Computed values

- hexagonal chromium monosilicide (CrSi) (P63/mmc), (11-20) surface plane, 4.2 Å thick film: DFT (LDA) maximum spin magnetic moment on a single atom 2.304 μ_B
- niobium disilicide (NbSi2), slab model of the (0001) surface, roughly 9 angstroms thick: DFT (LDA) workfunction 4.2 eV
- trigonal C1 Ge2 Si3 (P3m1), neutral Va_{Ge} (site 2 of 2), vs. pure elements, 24 atoms/cell: DFT-PBEsol formation energy 1.6 eV
- monoclinic Al1 As3 Ga1 In2 Sb1 (Cm): PET-OMAD-S (machine-learned potential) K0 53 GPa
- tetragonal Cd2 S1 Se2 Zn1 (I-4m2), neutral S_{i}, vs. pure elements, 30 atoms/cell: PET-MAD-S 1.6 (machine-learned potential) formation energy 1.3 eV
- orthorhombic Mo1 W1 (Imma): DFT-r2SCAN DOS near EF (about ±0.4 eV) 0.509 states/eV per atom
- rhombohedral Al1 As1 Bi1 In1 (R3m): DFT-PBE E_f -0.1 eV per atom
- rock-salt TbSe (Fm-3m): MACE-MPA-0 (machine-learned potential) volume 24 Å³ per atom [measured: volume = 23.65 Å³/atom (diffraction)]